DFT results

AcMg9Ag2 [I4_1/amd] / r²SCAN / compression modulus: 46 GPa
In3AlP4 [I-42m] / r2SCAN+rVV10 / compression modulus: 76 GPa
Sr5Ta4O15 [P-3m1] / r2SCAN+rVV10 / compression modulus: 141 GPa
Pr2NbSbO8 [I-4m2] / r²SCAN / compression modulus: 121 GPa
BeHgSi2P4 [I-4] / r²SCAN / compression modulus: 92 GPa
Co3InSn2 [P6/mmm] / r²SCAN / compression modulus: 110 GPa
Mg5Ag3 [I4/mcm] / PBEsol / compression modulus: 60 GPa
Hf2CN [R-3m] / r²SCAN / compression modulus: 264 GPa
Ti2ON [P4/mmm] / r²SCAN / compression modulus: 255 GPa
Pd13Ga5 [C2/m] / r²SCAN / compression modulus: 170 GPa
AgP3Se6 [C2] / r2SCAN+D4 / compression modulus: 23 GPa
NaAsTeO6 [P-31c] / r²SCAN / compression modulus: 74 GPa
Ac3P2S [Immm] / PBEsol / compression modulus: 75 GPa
BaZnBe2O4 [P-62c] / r²SCAN / compression modulus: 130 GPa
AlTi2V2N3 [P63/mmc] / r2SCAN+rVV10 / compression modulus: 216 GPa
Ca12Fe4Al4Zr7TiSi4O48 [P1] / r2SCAN+U / compression modulus: 134 GPa
Mg2In2Se5 [P-3m1] / r2SCAN+rVV10 / compression modulus: 38 GPa
β-Ca3Al2N4 / r2SCAN+rVV10 / compression modulus: 124 GPa
CaNi2O4 [Cmcm] / r²SCAN / compression modulus: 183 GPa
ScVO4 [Cmcm] / r2SCAN+U / compression modulus: 91 GPa; vs observed: ScVO4 (zircon, I41/amd): bulk modulus 178 GPa (300 K, high-pressure powder XRD)
Eu2CdZn [P4/mmm] / r2SCAN+rVV10 / compression modulus: 38 GPa
Ba2Mg2Al15 [R-3m] / r2SCAN+rVV10 / compression modulus: 62 GPa
MgFeGaO4 [Imma] / r2SCAN+U / compression modulus: 179 GPa
Pt3P2S8 [P-3m1] / r2SCAN+rVV10 / compression modulus: 18 GPa
Co2Ga2Ge [P-3m1] / r2SCAN+rVV10 / compression modulus: 169 GPa
Ta2Pd9Ag [P4/mmm] / r²SCAN / compression modulus: 194 GPa
SrZrGe2O7 [P2_1/c] / r2SCAN+rVV10 / compression modulus: 89 GPa
La2Pd5Cu5 [Pmmm] / r²SCAN / compression modulus: 126 GPa
BaSbSe2F [P-1] / r2SCAN+rVV10 / compression modulus: 27 GPa
VWSe2S2 [P-6m2] / r²SCAN / compression modulus: 37 GPa
Lu6Al2C [P4/mmm] / r2SCAN+rVV10 / compression modulus: 75 GPa
Bi8Ge7MoTe20 [Cm] / r2SCAN+rVV10 / compression modulus: 31 GPa